Simulation summary

GeS7SeSn3 (R3m) by ωB97X => calculated band-gap energy 5.76 eV
CuRh4Sc5 (P4/mmm), strained +1.5% in shear between [100] and [001] by MACE-MPA-0 (machine-learned potential) => energy difference ΔE with respect to the unstrained lattice 0.590 meV/atom, τ 0.746 GPa
Ca2GaIr4Si3 (P-4m2) by vdW-DF3-opt2 (remark: doubtful: it includes the strain energy of another functional's geometry) => E_f -0.84 eV/atom
B2S3 (P3121) by LDA => E_f -0.37 eV/atom; vs expt.: B2S3 (P21/c): formation enthalpy -60.3 kcal/mol (298.15 K, crystalline)
AgCrLiO4 (I-4) by HSE06 => E_f -1.40 eV/atom
NaO6ScTi2 (R3) by DD-r²SCANH => calculated band-gap energy 5.21 eV
C4H12CuN2O4 (P21/c), pressurized to 1 GPa by rVV10 => magnetic moment per atom 0.04 Bohr magnetons per atom
AsGeHTl2 (P21/m) by r²SCAN+rVV10 => E_f 0.10 eV/atom
RbNaMnH6 (F-43m) by TASK => electron effective mass 0.83 m_e
KGaOTe (Pmm2) by LDA => near-Fermi-level density of states (DOS, window half-width ≈ 0.2 eV) 0.191 states/eV per atom, mean carrier speed at the Fermi energy 9.431 10⁵ m/s
Co3FeNi4 (Immm), biaxial ε∥ = +1.6%, (100) plane by r2SCAN => cell volume per atom 10.9 A^3/atom
ordered Si0.5Ge0.1Sn0.4 (R3m) by PET-MAD-S 1.6 (machine-learned potential) => E_f 0.12 eV/atom
NbTa6W5 (Immm) by HSE06 => near-Fermi-level density of states (DOS, window half-width ≈ 0.4 eV) 0.731 states/eV per atom
Gd3O7Ru (Cmcm) by PBEsol => unit-cell edge length a 10.57 Å, cell length b 7.242 Å, unit-cell parameter c 7.377 Å, calculated density 8.054 g/cm³, mean nearest-neighbour (NN) spacing 2.079 Å, minimum distance from O to its nearest neighbors 1.943 Å; vs expt.: a = 10.643, b = 7.345, c = 7.38 Å (diffraction, on the paper's own axes)
TiNBr (R-3m), +0.75% biaxial strain in the (0001) plane by GW (G₀W₀@HSE06) => calculated band-gap energy 1.83 eV
Br2Cl2Cs2F2Sn (Fmmm) by HSE06 => calculated band-gap energy 4.21 eV
HfZrPtS6 (P3m1) by r²SCAN+D3(BJ) => E_f -1.42 eV/atom
Ba2F6Fe (I4/mmm) by SevenNet-0 (machine-learned potential) => bulk modulus B0 47 GPa
O2Si (P6322), -3% strain applied along the [1-100] axis by Vashishta (force field) => energy difference ΔE with respect to the unstrained lattice -0.709 meV/atom, applied uniaxial stress (σ > 0 for tension) -2.416 GPa
LaScPtNiZn4 (Amm2) by vdW-DF-C09 (remark: doubtful: it includes the strain energy of another functional's geometry) => E_f -0.49 eV/atom
LiBi2NbO6 (R3), R3 order with 40% unlike pairs by PET-MAD-S 1.6 (machine-learned potential) (remark: doubtful: a label or description may not fit the structure that was computed) => energy relative to the R3 ordering with 71% unlike pairs 75.46 meV/atom
Mg2PbTe5Zn2 (R3m) by HSE06 => calculated minimum direct energy gap 2.022 eV
C10H18Br2N4S2Sn (P-1), pressurized to 6 GPa by rVV10 => cell volume per atom 9.0 A^3/atom; vs expt.: C10H18Br2N4S2Sn (P-1) at ambient pressure: volume 11.75 Å³/atom (293 K, diffraction)
tetragonal SrHfO3 (I4/mcm), at 3 GPa by DD-r²SCANH => calculated minimum direct energy gap 6.686 eV; vs expt.: SrHfO3 (Pnma): band gap 6.1 eV (film, spectroscopic ellipsometry)